Formula & Symmetry & Case & Theory & Remark & ω$_{max}$(Γ) [cm⁻¹] & experiment \\
\hline
Al$_{2}$CO & R$\bar{3}$m & - & PBEsol & without LO-TO splitting & 759 & - \\
Ga2HgPdLa & I-4m2 & - & HSE06 & without LO-TO splitting & 215 & - \\
MgCdO2 & C2/c & - & SevenNet-l3i5 (machine-learned potential) & without LO-TO splitting & 529 & - \\
Hf$_{3}$TaO & Pm$\bar{3}$m & uniaxially strained by +1.5% along [110] & r²SCAN & without LO-TO splitting & 496 & - \\
MgZnS$_{2}$ & P$\bar{4}$m2 & +2% equibiaxial strain in (001) & PBEsol & without LO-TO splitting & 348 & - \\
PtS & P42/mmc & +1.5% shear strain between [110] and [001] & r²SCAN & without LO-TO splitting & 472 & - \\
La2Ir & P-3m1 & - & PBEsol & without LO-TO splitting & 137 & - \\
Cs2ThBr5I & I4mm & +1.6% uniaxial strain along [100] & PET-MAD-S 1.6 (machine-learned potential) & without LO-TO splitting & 179 & - \\
Ba$_{2}$SrInO & P4/mmm & - & PBEsol & without LO-TO splitting & 216 & - \\
Sn$_{2}$ClF$_{5}$ & I4mm & - & LDA & without LO-TO splitting & 527 & - \\
Ba$_{3}$BeN$_{2}$S & P4/mmm & - & r²SCAN & without LO-TO splitting & 1147 & - \\
CsH$_{2}$N & P2$_{1}$/m & - & r²SCAN+D4 & without LO-TO splitting & 3425 & - \\
Hf2Zr3Zn & P4/mmm & - & PET-OMat-S (machine-learned potential) & without LO-TO splitting & 177 & - \\
Cs$_{2}$HgPbCl$_{6}$ & Fm$\bar{3}$m & - & PBEsol & without LO-TO splitting & 266 & - \\
NbPdCu$_{4}$ & F$\bar{4}$3m & - & PET-OMat-S (machine-learned potential) & without LO-TO splitting & 366 & - \\
Ti$_{4}$Zn & I4/mmm & +2.4% equibiaxial strain in (100) & MACE-MPA-0 (machine-learned potential) & without LO-TO splitting & 236 & - \\
PtAg$_{3}$ & Pm$\bar{3}$m & +1% equibiaxial strain in (111) & r²SCAN & without LO-TO splitting & 173 & - \\
antiperovskite Sr$_{3}$SnO & Pm$\bar{3}$m & - & PET-OMAD-S (machine-learned potential) & without LO-TO splitting & 243 & - \\
Cu$_{3}$AsS$_{4}$ & P$\bar{4}$3m & +0.8% equibiaxial strain in (001) & HSE06 & without LO-TO splitting & 352 & - \\
HfSn$_{2}$S$_{6}$ & P$\bar{3}$m1 & - & rVV10 & without LO-TO splitting & 337 & - \\
CaYAgS3 & C2/m & - & SevenNet-l3i5 (machine-learned potential) & without LO-TO splitting & 292 & - \\
RuAg$_{4}$ & R$\bar{3}$m & in the RuPt$_{4}$ lattice & r²SCAN & without LO-TO splitting & 247 & - \\
ScInAl2N4 & C2/m & at 2 GPa & PBEsol & without LO-TO splitting & 659 & - \\
HfTaPt$_{10}$ & C2/m & -2% equibiaxial strain in (001) & r²SCAN & without LO-TO splitting & 192 & - \\
CoRu$_{7}$ & Fm$\bar{3}$m & - & PBEsol & without LO-TO splitting & 220 & - \\
CsRbThBaS4 & P2/m & on the lattice of CsRbThPbS4 & r²SCAN & without LO-TO splitting & 292 & - \\
Rb$_{2}$RuO$_{2}$Cl$_{4}$ & I4/mmm & - & PBEsol & without LO-TO splitting & 896 & - \\
YInO$_{3}$ & Pnma & under 6 GPa pressure & r²SCAN & without LO-TO splitting & 654 & YInO3 (P63cm) at ambient pressure: highest zone-centre phonon 611 cm⁻¹ (powder, 295 K, Raman) \\
HfCo$_{2}$Ag & P4/mmm & - & r²SCAN & without LO-TO splitting & 251 & - \\
YSbO$_{3}$ & R3m & - & r²SCAN & without LO-TO splitting & 680 & - \\
CrB-type YSi & - & - & MACE-MPA-0 (machine-learned potential) & without LO-TO splitting & 292 & - \\
LaLuO$_{3}$ & P$\bar{6}$m2 & - & r²SCAN & without LO-TO splitting & 633 & - \\